Calculated properties

[r2SCAN meta-GGA] Zn3CdSSe3 (space group R3m) (remark: doubtful): DOS within ~0.2 eV of EF = 0.203 states/eV per atom
[OFR2] Pt-Rh-Cu compound PtRhCu2 (space group Cmmm), at the lattice parameters of PtAgCu2: DOS within ~0.2 eV of EF = 1.506 states/eV per atom, avg. Fermi velocity vF = 2.578 10⁵ m/s, spin polarization around the Fermi energy = -9.88 %, max. atomic spin moment ms = 0.212 μ_B
[HSE06 hybrid DFT] In4AsP3 (space group Pm-3m), +2% strain along the [110] axis, no transverse cell relaxation (remark: doubtful: the k-mesh, or the interpolation on it, may be too coarse): DOS within ~0.2 eV of EF = 0.364 states/eV per atom
[PET-OMat-S (machine-learned potential)] CuAl2-type Zr2Ni, uniaxial strain ε = +0.75% along [110] (remark: without LO-TO splitting): highest optical phonon frequency at Γ = 205 cm-1
[PET-OMat-S (machine-learned potential)] Mo-Ru-Ni compound Mo2RuNi (space group P4/mmm): arithmetic mean of the Voigt and Reuss shear moduli = 110.3 GPa, VRH Young's modulus = 289.7 GPa, C11 = 326.9 GPa, C12 = 241.1 GPa, C13 = 203.6 GPa, C33 = 376.9 GPa
[r2SCAN meta-GGA] FrKBr2 (francium potassium bromide) (space group R-3m): enthalpy of formation = -2.04 eV/atom
[MACE-MPA-0 (machine-learned potential)] Sr2CaGeO (space group P4/mmm): ω_max(Γ) of the simulation cell = 339.9 cm-1
[OFR2] Mo-Pt-Co compound MoPt2Co (space group P4/mmm): enthalpy of formation = -0.19 eV/atom
[WC] Ca3PCl3 (space group Cmmm): calculated energy band gap = 1.71 eV
[PET-OMAD-S (machine-learned potential)] YSc2Ga2N5 (yttrium scandium gallium nitride) (space group R-3m): K0 = 192 GPa
[r²SCAN+rVV10] TiMn2O6 (titanium manganese oxide) (space group P-31m) (remark: not the ground state): magnetic moment = 0.67 μ_B/atom
[r2SCAN meta-GGA] Mg-Ga-Sn compound Mg2GaSn (space group I4/mmm): enthalpy of formation = -0.09 eV/atom
[MACE-MPA-0 (machine-learned potential)] InAl3N2As2 (space group Cm): enthalpy of formation = -0.50 eV/atom
[PET-OMat-S (machine-learned potential)] InGa2Al2As5 (space group I-4m2): arithmetic mean of the Voigt and Reuss shear moduli = 34.56 GPa, VRH Young's modulus = 86.79 GPa, C11 = 111.3 GPa, C12 = 22.87 GPa, C13 = 43.39 GPa, C33 = 90.76 GPa
[DFT (PBEsol)] delafossite ScCuO2 (space group R-3m), biaxial ε∥ = +1.5%, (11-20) plane: elastic strain energy = 5.851 meV/atom, ⟨σ∥⟩ (tension positive) = 4.918 GPa
[PET-OMat-S (machine-learned potential)] CoPdNi2 (space group R3m), +2.4% biaxial strain in the (0001) plane: lowest zone-centre optic mode frequency (negative when imaginary) = 79.16 cm-1
[HSE06+BSE] NaYO2 (sodium yttrium oxide) (space group I41/amd): BSE refractive index at 589 nm = 2.027
[r²SCAN+D4] LiAg2La3O6 (lithium silver lanthanum oxide) (space group C2/m): static dielectric constant ε0 = 12.3
[PET-OMAD-S (machine-learned potential)] Ag2HgPbSe2Te2 (space group Fmm2): cell volume per atom = 30.9 Å^3/atom
[PET-OMAD-S (machine-learned potential)] Sc3AlO (scandium aluminum oxide) (space group Pm-3m): cell volume per atom = 16.3 Å^3/atom
[HSE06 hybrid DFT] Hf2Ti4CN5 (space group P3m1): calculated energy band gap = 0.00 eV
[MACE-MPA-0+D3(BJ) (machine-learned potential)] Y2O2BrI (space group P4mm), [110], [001] shear strain component = +6.75% (remark: doubtful: it relaxed to a cell whose proportions differ from the given one's by over 8%): lowest zone-centre optic mode frequency (negative when imaginary) = 71.40 cm-1
[rVV10] In2Sb2S3Se3 (space group R3m), (0001) plane strained biaxially by +2%, remaining dimensions unchanged (remark: without LO-TO splitting): highest optical phonon frequency at Γ = 240 cm-1
[DFT (PBEsol)] AgAlSSe (space group I212121): Debye characteristic temperature from elastic data = 199.8 K
[HSE12] Fe-Co-Al compound FeCoAl2 (space group Fm-3m), under 10 GPa: calculated energy band gap = 0.00 eV
[DFT-LDA] KLiTe (potassium lithium telluride) (space group P4/nmm): enthalpy of formation = -1.11 eV/atom
[Buckingham (force field)] anatase TiO2 (space group I41/amd), +1.6% uniaxial strain along [001], other dimensions held: lowest zone-centre optic mode frequency (negative when imaginary) = 223.0 cm-1
[DFT-LDA] La-Hf-Rh compound LaHfRh2 (space group P4/mmm): lowest zone-centre optic mode frequency (negative when imaginary) = 60.97 cm-1
[DFT-LDA] HfNb2S6 (hafnium niobium sulfide) (space group P-31m): lowest zone-centre optic mode frequency (negative when imaginary) = 100.2 cm-1
[HSE06 hybrid DFT] K2BiIO6 (space group Fm-3m) (remark: doubtful: two programs disagree under PBEsol): calculated Eg^dir = 3.298 eV
[DFT-LDA] Ni-Cu-Sn compound Ni2CuSn (space group I4/mmm): cell volume per atom = 12.4 Å^3/atom; vs experiment: Ni2CuSn (Fm-3m): volume 13.05 Å³/atom (diffraction)
[PET-MAD-S 1.6 (machine-learned potential)] RaB2H6 (space group R3m): C44 = 10.44 GPa, νH = 0.350, speed of sound (longitudinal, polycrystalline) = 2.948 km s⁻¹, polycrystalline transverse sound velocity = 1.417 km s⁻¹, Debye characteristic temperature from elastic data = 203.5 K